Simulation summary

With DFT (LDA), we obtain for hexagonal WPtS₄ in No. 187 (at 1.5 GPa) an electronic density of states near the Fermi level (within about 0.2 eV) of 0.552 states/eV per atom.
With DFT-PBEsol, we obtain for Ba3ZrHf2O9 in P-3m1 a C33 of 287.0 GPa and a C44 of 114.4 GPa.
Calculations on monoclinic Ni₃Au₃Sn₂ in No. 6 (-0.5% biaxial strain in the (001) plane) with DFT-PBE yield a calculated energy gap of 0.00 eV.
With DFT (LDA), we obtain for trigonal VSn₂S₆ in No. 164 (at 2 GPa) a volume per atom of 18.8 Å³ per atom.
With DFT (r2SCAN), we obtain for monoclinic ordered As₂S₁.₅Te₁.₅ in No. 12 a calculated energy gap of 0.00 eV.
Calculations on tetragonal MnFePt₆ in No. 123 (+1.5% biaxial strain in the (100) plane) with DFT-PBEsol yield a DOS at the Fermi level of 0.779 states/eV per atom and a maximum spin magnetic moment on a single atom of 3.753 μB.
Calculations on trigonal CuSbCl₂I₂ in No. 156 with PBE+D3+U yield a volume per atom of 28.8 Å³ per atom.
Calculations on tetragonal CsPbBr₂Cl in No. 123 with DFT (LDA) yield a volume per atom of 37.0 Å³ per atom.
With DFT-PBE, we obtain for BaPbZr2O6 in I-42m a hole conductivity effective mass (directional harmonic mean) of 1.175 m0.
Calculations on ZrPdSn in F-43m with DFT (r2SCAN) (remark: doubtful: the cell isn't fully relaxed) yield a volume per atom of 21.4 Å³ per atom. In experiments on ZrPdSn (F-43m), the volume is 21.05 Å³/atom (diffraction).
With DFT (r2SCAN), we obtain for monoclinic As in No. 12 (remark: doubtful: it includes the strain energy of another functional's geometry) an energy difference ΔE with respect to the Pm-3m phase of 3.58 meV per atom.
Calculations on BiVSe4 in P-6m2 with LAK yield a magnetic moment of 0.17 μB/atom.
With DFT (LDA), we obtain for orthorhombic MnCoPtNi in No. 47 (+3% biaxial strain in the (001) plane) (remark: doubtful) a volume per atom of 11.8 Å³ per atom.
With DFT-PBE, we obtain for orthorhombic MnFe₂Pt in No. 25 (+3% uniaxial strain along [010]) a magnetic moment of 2.35 μB/atom.
Calculations on monoclinic Pb₂Hg₂SeTe₃ in No. 6 with SevenNet-0 (machine-learned potential) yield a lowest optical phonon frequency at Γ (imaginary shown as negative) of 16.67 1/cm.
Calculations on β-NaS in No. 194 (-1.5% biaxial strain in the (11-20) plane) with PBE+D3 yield a calculated smallest direct gap of 1.219 eV.
Calculations on rhombohedral ZrWTi₂C₄ in No. 166 (+1.5% biaxial strain in the (0001) plane) with MACE-MPA-0 (machine-learned potential) yield a volume per atom of 11.2 Å³ per atom.
Calculations on rock-salt HfC with revPBE yield an electronic density of states near the Fermi level (within about 0.2 eV) of 0.141 states/eV per atom.
With DFT-PBE, we obtain for rutile HfO₂ (+2.4% biaxial strain in the (001) plane) a lowest optical phonon frequency at Γ (imaginary shown as negative) of 94.22 1/cm and an average electronic part of the relative permittivity of 4.618. When unstrained HfO2 (phase not stated) is measured, the electronic permittivity is 4 (from refractive index squared).
Calculations on orthorhombic WMoGe₂Si₂ in No. 38 (+0.5% biaxial strain in the (001) plane) with DFT-PBE yield a d_max from Mo to its first coordination shell of 2.741 Å and an out-of-plane strain ε⊥ for the (001) orientation of -0.206 %.
Calculations on Re3Ir in I4/mmm (+2% biaxial strain in the (001) plane, other dimensions held) with DFT (r2SCAN) yield an electronic density of states near the Fermi level (within about 0.2 eV) of 0.758 states/eV per atom, an average Fermi velocity of 5.583 10⁵ m/s, a total energy per atom referenced to zero strain of 31.40 meV per atom and a mean in-plane stress σ∥ (positive = tensile) of 16.31 GPa.
With DFT (r2SCAN), we obtain for trigonal Ga₄AlBN₆ in No. 156 an effective mass of electrons of 0.27 m0.
With MACE-MPA-0 (machine-learned potential), we obtain for InGa5N6 in Cm an E_form of -0.42 eV/atom.
With DFT (LDA), we obtain for hexagonal MoSeTe in No. 187 (remark: doubtful: it includes the strain energy of another functional's geometry) an E_form of -0.48 eV/atom.